Simulation summary

hexagonal gallium phosphide, under uniaxial strain of +1.6% in the [11-20] direction | PW91 | computed band gap 1.20 eV [experimental value: GaP (P63mc): band gap = 2.19 eV (nanostructure, film, 10 K, photoluminescence excitation)]
otavite (cadmium carbonate), (0001) plane strained biaxially by +4.5%, remaining dimensions unchanged | MS2 | computed band gap 2.52 eV
ordered W0.5Mo0.5Co3 (P-6m2), 15 GPa | PBE | computed band gap 0.00 eV
sulfur (S) (P3221) | GW (G0W0 from PBE) | computed band gap 3.28 eV [experimental value: S (orthorhombic, Fddd): band gap = 2.6 eV]
CaCl2 (Fm-3m), +2% biaxial strain in the (001) plane | GLLB-SC | computed band gap 8.34 eV [experimental value: unstrained CaCl2 (Pnnm): band gap = 10.5 eV (single crystal, XPS and quantum yield)]
PtNi3CuAl3 (P4mm) | LDA | computed band gap 0.00 eV
ordered Mg0.25Zn0.75O (P3m1), biaxially strained by -3.6% in the (11-20) plane | HSE06@PBE | computed band gap 2.88 eV [experimental value: Mg0.25Zn0.75O (alloy, wurtzite, P63mc): band gap = 3.8 eV (film, 300 K, optical absorption)]
Ni4Hg3Si3 (Pm) | PBEsol | computed band gap 0.00 eV
VNbO4 (Cmmm), in the ferromagnetic phase | HSE03 | computed band gap 0.00 eV
Cu3Sn (Fm-3m), at the lattice parameters of Ge3Sn | PBEsol | computed band gap 0.00 eV [experimental value: unstrained Cu3Sn (Cmcm): band gap = 0 eV (metallic, no gap)]
silver plumbite (Ag2PbO2) (C2/c), biaxially strained by +3% in the (001) plane | PBE0@PBE | computed band gap 3.32 eV
BaPtP (P213) | PBE | computed band gap 0.00 eV [experimental value: band gap = 0 eV (a metal, no gap)]
Fe4RhCo3 (P4/mmm), biaxially strained by -3.6% in the (001) plane | r2SCAN | computed band gap 0.00 eV
SrAg2 (Imma), +3% biaxial strain in the (001) plane | r2SCAN | computed band gap 0.00 eV
MnCoPtPd (Pmmm) | PBEsol | computed band gap 0.00 eV
ZnCd5Te6 (P31m) | HSE06@PBE | computed band gap 1.46 eV
ordered Sn0.4Ge0.2Si0.4 (R3m), biaxially strained by -2% in the (0001) plane | LDA | computed band gap 0.00 eV
Nb2NAsO (P2/m), 6 GPa | PBEsol | computed band gap 0.00 eV
ordered Ga0.5Al0.5N (Pmn21), biaxially strained by +1.5% in the (100) plane | PBE0@PBE | computed band gap 4.63 eV
Pb2SbTaO6 (Amm2) | LDA | computed band gap 0.49 eV
Ru2PS2Br (P21) | PBEsol | computed band gap 0.00 eV
PtTl2 (I4/mcm) | LDA | computed band gap 0.00 eV [experimental value: band gap = 0 eV (C16, a metal, no gap)]
InGaTe2 (P-6m2) | PBE0@PBE | computed band gap 1.38 eV
SnGeSi6 (Amm2), -1.6% uniaxial strain along [010] | r2SCAN | computed band gap 0.22 eV